## Al2GaP3 (Imm2, No. 44), neutral interstitial H atom, 30-atom cell, μ_i = μ_i(pure element)
PET-OMAD-S (machine-learned potential) results
formation energy: 0.90 eV

## MoSeTe (R3m, No. 160)
PBE+D3(BJ) results
electron effective mass: 0.53 m_e

## BrPTi2 (P-6m2, No. 187), (11-20) face, 10.1 Å slab
SevenNet-l3i5 (machine-learned potential) results
surface energy: 1.03 J/m2

## ordered Ga0.25Al0.75As (P-3m1, No. 164)
PBEsol results
lattice constant a: 3.739 Å
lattice constant c: 12.07 Å
density: 5.117 g/cm³
mean distance to the nearest neighbour: 2.624 Å
shortest distance between two atoms: 2.615 Å

## alpha-quartz germanium(IV) oxide (P3_221, No. 154), (0001) face, 7.7 Å slab
PBE results
ionization potential: 8.21 eV

## Al3SiTi2 (Pm, No. 6)
PBEsol results
density: 3.725 g/cm³
mean distance to the nearest neighbour: 2.668 Å
mean distance from Si to its 8 nearest neighbours: 2.728 Å
mean distance from Al to its 8 nearest neighbours: 2.721 Å

## Mg2Zn (C2/c, No. 15)
PBE results
calculated band gap: 0.00 eV

## InGaS2, neutral Ga-on-In antisite in a sheet, 36-atom cell
HSE06 results
calculated widest gap near the Fermi level: 2.684 eV
calculated gap between filled and empty levels: 2.684 eV

## Al2Mg (Cmmm, No. 65), (010) face, 12.6 Å slab
PET-OMat-S (machine-learned potential) results
surface energy: 0.70 J/m2

## GaInO3 (R32, No. 155)
PBE results
volume: 11.6 Å³/atom
experimental value: GaInO3 (P63/mmc): volume 11.42 Å³/atom (diffraction)

## BiGeScTe4 (R3m, No. 160)
rev-vdW-DF2 results
volume: 30.6 Å³/atom

## WMoTe4 (Pmmn), sheet, 1 layer
LDA results
ionization potential: 5.05 eV

## Sc2BiSbSe4Te2 (P1), S substituting for Te (next to 2 Bi and 1 Sb), 1 in 6
PBE+D3(BJ) results
lattice constant a: 3.983 Å
lattice constant b: 6.899 Å
lattice constant c: 9.867 Å
mean distance from the doped site to its 3 nearest neighbours: 2.667 Å
change in volume per atom: -1.038 %

## GeO8Ti2V (Cmm2, No. 35), neutral antisite Ge on the Ti sublattice (site 2 of 2), 24-atom cell, μ_i = μ_i(pure element)
PBE results
formation energy: 4.03 eV

## Li2Y (Fd-3m)
PBE results
remark: doubtful: the average over energy may be far from the value at the Fermi level itself, and can even change the other way
density of states within about 0.4 eV of the Fermi level: 0.949 states/eV per atom

## CNNb2 (Imm2, No. 44), (100) face, 7.6 Å slab
PBEsol results
density of states within about 0.2 eV of the Fermi level: 0.728 states/eV per atom

## Au4V (I4/m, No. 87), (110) face, 4.6 Å slab
rSCAN results
remark: doubtful: it includes the strain energy of another functional's geometry
surface energy: 1.06 J/m2

## ordered Al0.5Ga0.5As (Cm, No. 8), (010) face, 4.0 Å slab
rSCAN results
electron affinity: 3.74 eV

## Hf2TiCN2 (Imm2), (010) surface, 9.0 Å film
r2SCAN results
density of states within about 0.2 eV of the Fermi level: 0.250 states/eV per atom

## ordered Ga0.6Al0.4As (Imm2, No. 44), (100) face, 6.1 Å slab
PBE results
electron affinity: 4.80 eV

## GeHfN8Si3Sn (Pm, No. 6)
PET-OMAD-S (machine-learned potential) results
remark: doubtful: the cell and its end members may not have kept one structure
energy of mixing from Sn2GeSi3N8 and Hf2GeSi3N8 in the Pm structure: 7.909 meV/atom

## As2CoNi (Pnnm, No. 58), (001) face, 12.7 Å slab
PBEsol results
work function: 4.93 eV

## ordered Ge0.375Si0.625 (Pm, No. 6), neutral interstitial Si, in the germanium-rich limit, using a cell of 32 atoms
PBEsol results
remark: doubtful: it includes the strain energy of another functional's geometry
formation energy: 3.01 eV

## AlLiSi (P4/nmm, No. 129), neutral antisite Si on the Al sublattice, 24-atom supercell
PBEsol results
density of states within about 0.4 eV of the Fermi level: 0.189 states/eV per atom

## trigonal Te (P3121), (10-11) surface, 19.2 Å film
WC results
work function: 4.73 eV
experimental value: Te (trigonal, P3121): work function 4.69 eV (ceramic, ultraviolet photoelectron spectroscopy)

## magnesium metasilicate (MgSiO3), film with its surfaces parallel to the (100) planes, ≈12-Å-thick layer with the outermost O substituted by S, indices in the ordered crystal's lattice basis
r2SCAN+D3(BJ) results
electron affinity: 3.05 eV

## SSe5Zn6 (P3m1, No. 156), neutral Se-site vacancy (site 5 of 5), 36-atom supercell
PBE+D3(BJ) results
calculated widest gap near the Fermi level: 1.480 eV
calculated gap between filled and empty levels: 1.480 eV

## AsIn3PSb (P3m1, No. 156), neutral Sb-site vacancy, 24-atom supercell
PBE+D3(BJ) results
remark: doubtful
net spin moment of the cell: 0.330 μB
largest spin moment on one atom: 0.075 μB

## Ag2S (Cmcm), (100) surface, 4.6 Å film
r2SCAN results
ionization potential: 5.68 eV

## ordered Ge0.5Si0.5O2 (Cmmm, No. 65), In at the Si position, substituted fraction x = 1/4
PBEsol results
lattice constant a: 6.301 Å
lattice constant b: 6.219 Å
lattice constant c: 2.864 Å
mean distance from the doped site to its 6 nearest neighbours: 2.068 Å
change in volume per atom: 7.470 %

## tantalum digermanide (TaGe2) (P6_222, No. 180), (0001) face, 17.9 Å slab
r2SCAN results
work function: 4.45 eV

## β-gallium mononitride, (110) face, 9.7 Å slab
LAK results
remark: doubtful: it includes the strain energy of another functional's geometry
surface energy: 1.93 J/m2